DFT results

Calculations on HgMg₆Se₃Te₄ [#160] with GGA-PBEsol yield a hole effective mass (harmonic mean over directions) of 0.242 m_0.
With HSE06 hybrid DFT, we obtain for Ag₂CaGe₂ [#139] a min. optical phonon freq. at Γ (imag. as negative) of 67.56 cm-1.
Calculations on K2NaLiZn2Te4 [C222] with r2SCAN meta-GGA yield a static εr of 13.9.
With optB86b-vdW, we obtain for AuV [#123] a resistivity–mean free path product in the basal plane of 5.145 10⁻¹⁶ Ω m² and a ρλ along the c-axis of 10.24 10⁻¹⁶ Ω m².
Calculations on MgGa2SeSTe2 [P1] with DFT-LDA yield a formation energy from the elements of -0.65 eV atom⁻¹.
Calculations on ordered ZnSn₀.₅Si₀.₅N₂ [#82] (+1% biaxial strain parallel to (001)) with GGA-PBEsol yield a static εr of 11.5.
With GGA-PBEsol, we obtain for AlZn₂Sc [#123] a min. optical phonon freq. at Γ (imag. as negative) of 118.0 cm-1, a ρab (phonon-limited, 300 K) of 15.94 micro-ohm cm, a phonon-limited resistivity along the c axis at room temperature of 12.57 micro-ohm cm, an electron-phonon interaction constant lambda of 0.449 and an electron mean free path (EMFP) at room temperature of 6.567 nm.
Calculations on AlBP₂ [#160] ([11̄00], [0001] shear strain component = +2.4%) with CHGNet 0.3.0 (machine-learned potential) yield a total energy per atom referenced to zero strain of 0.725 meV atom⁻¹ and a shear stress of 0.586 GPa.
With r2SCAN+SOC, we obtain for La₆As₂SbBi₃ [#12] an electronic DOS in a window of about ±0.4 eV centered on the Fermi energy of 0.180 states/eV per atom.
With SevenNet-l3i5 (machine-learned potential), we obtain for AgZnSc₄Mg₄ [#65] (remark: doubtful: it relaxed to a cell whose proportions differ from the given one's by over 8%) a formation energy from the elements of -0.15 eV atom⁻¹.
Calculations on AuLaO₂ [#166] (+0.5% biaxial strain parallel to (0001)) with BLYP yield a min. optical phonon freq. at Γ (imag. as negative) of 77.63 cm-1.
Calculations on ordered Sr₀.₅Ca₀.₅WO₄ [#82] with GGA-PBEsol (remark: without LO-TO splitting) yield an ω_max(Γ) of 913 cm-1.
With MS-PBEl, we obtain for VLa₂CaO₆ [#148] (remark: doubtful: it includes the strain energy of another functional's geometry) a formation energy from the elements of -3.04 eV atom⁻¹.
With GGA-PBEsol, we obtain for Ga₂AgAsSe₂ [#119] (remark: without LO-TO splitting) an ω_max(Γ) of 265 cm-1.
With r2SCAN meta-GGA, we obtain for PbGe2Te3 [Cm] a min. optical phonon freq. at Γ (imag. as negative) of 46.64 cm-1.
Experiment gives GaCuS2 (I-42d) a band gap of 2.43 eV (chalcopyrite). Calculations on chalcopyrite GaCuS₂ [#122] with r2SCAN0 yield a calculated minimum direct energy gap of 3.108 eV.
Calculations on Mn2FeGa [F-43m] (-1% biaxial strain in the (001) plane) with PET-OMat-S (machine-learned potential) yield a total energy per atom referenced to zero strain of 1.130 meV atom⁻¹ and a mean in-plane stress σ∥ (positive = tensile) of -1.583 GPa.
In experiments on unstrained PtS (P42/mmc), the volume is 18.36 Å³/atom (diffraction). With DFT-LDA, we obtain for PtS [#84] (+0.75% biaxial strain parallel to (001)) a cell volume per atom of 16.7 Å3/atom.
Calculations on ordered Sr₀.₅Ca₀.₅HfN₂ [#99] with HSE06 hybrid DFT (remark: without LO-TO splitting) yield an ω_max(Γ) of 762 cm-1.
Calculations on ZnPd₂Y₃ [#123] with SG4 yield a formation energy from the elements of -0.68 eV atom⁻¹.
With optB86b-vdW, we obtain for GaZr₂S₄ [#10] a formation energy from the elements of -1.45 eV atom⁻¹.
With HSE06 hybrid DFT, we obtain for ordered In₀.₇₅Ga₀.₂₅Se [#63] a cell volume per atom of 28.9 Å3/atom.
Calculations on GeSi2 [I41/amd] with sX-LDA yield a calculated Eg of 0.73 eV.
Calculations on SnHf₂S₂Se₄ [#156] with rVV10 yield a cell volume per atom of 25.1 Å3/atom.
With r2SCAN meta-GGA, we obtain for K4Ta3NbO12 [Im-3m] a formation energy from the elements of -2.89 eV atom⁻¹.
With SevenNet-l3i5 (machine-learned potential), we obtain for TiIrCoIn [F-43m] (on the lattice of ScIrCoIn) a min. optical phonon freq. at Γ (imag. as negative) of 50.28 cm-1.
Calculations on ZnSrCl₄ [#88] with SOGGA yield a calculated Eg of 4.45 eV.
Experimentally, unstrained CrB4 (Immm) has a volume of 7.48 Å³/atom (293 K, diffraction). Calculations on CrB₄ [#71] (+1.6% [100] uniaxial strain) with GGA-PBEsol yield a cell volume per atom of 7.4 Å3/atom.
With GGA-PBEsol, we obtain for IrVHf₂O₈ [#35] a Debye characteristic temperature from elastic data of 479.9 K.
Calculations on BiCa₂Ba₂Te₂Br [#139] with GGA-PBEsol yield a formation energy from the elements of -1.53 eV atom⁻¹.
Calculations on monoclinic BaCO₃ with DD-r2SCANH yield a calculated minimum direct energy gap of 8.514 eV.
Calculations on AgAl3 [Pmmm] (on the lattice of NiAl3) with DFT-LDA yield an electronic DOS in a window of about ±0.2 eV centered on the Fermi energy of 0.328 states/eV per atom and an average vF of 10.25 10⁵ m/s.